Q: What does r2SCAN meta-GGA give for Be3 Hg1 Te4 [No. 215] (+3% biaxial strain in the (110) plane, other dimensions held)?
A: The calculated minimum direct band gap is 1.221 eV.

Q: What does GGA-PBEsol give for La1 Rb1 Se1 Te1 [No. 160] (on the lattice of CsLaSeTe)?
A: The calculated minimum direct band gap is 2.123 eV.

Task: estimate the MN15 result for Ta2O5 [Pmmn] (+1.5% uniaxial strain along [010]).
Answer: calculated minimum direct band gap 6.085 eV
In experiments on unstrained Ta2O5 (Amm2), the band gap is 4.0 eV (powder, diffuse reflectance).

Q: What does HSE06 hybrid DFT give for In2ZrF6 [C2/m] (+2% uniaxial strain along [100])?
A: The calculated minimum direct band gap is 3.951 eV.

Q: What does DD-r2SCANH give for B1 Ca3 O3 P1 [No. 194]?
A: The calculated minimum direct band gap is 4.093 eV.

Task: estimate the DD-RSH-CAM result for AgAlSe2 [P3m1].
Answer: calculated minimum direct band gap 2.031 eV
In the lab, AgAlSe2 (I-42d) shows a band gap of 2.7 eV (powder, diffuse reflectance).

Task: estimate the GGA-PBEsol result for ordered In$_{0.5}$Ga$_{0.5}$S [No. 15].
Answer: calculated minimum direct band gap 0.569 eV

Task: estimate the revPBE0 result for B3 In1 P2 Sb2 [No. 5].
Answer: calculated minimum direct band gap 1.224 eV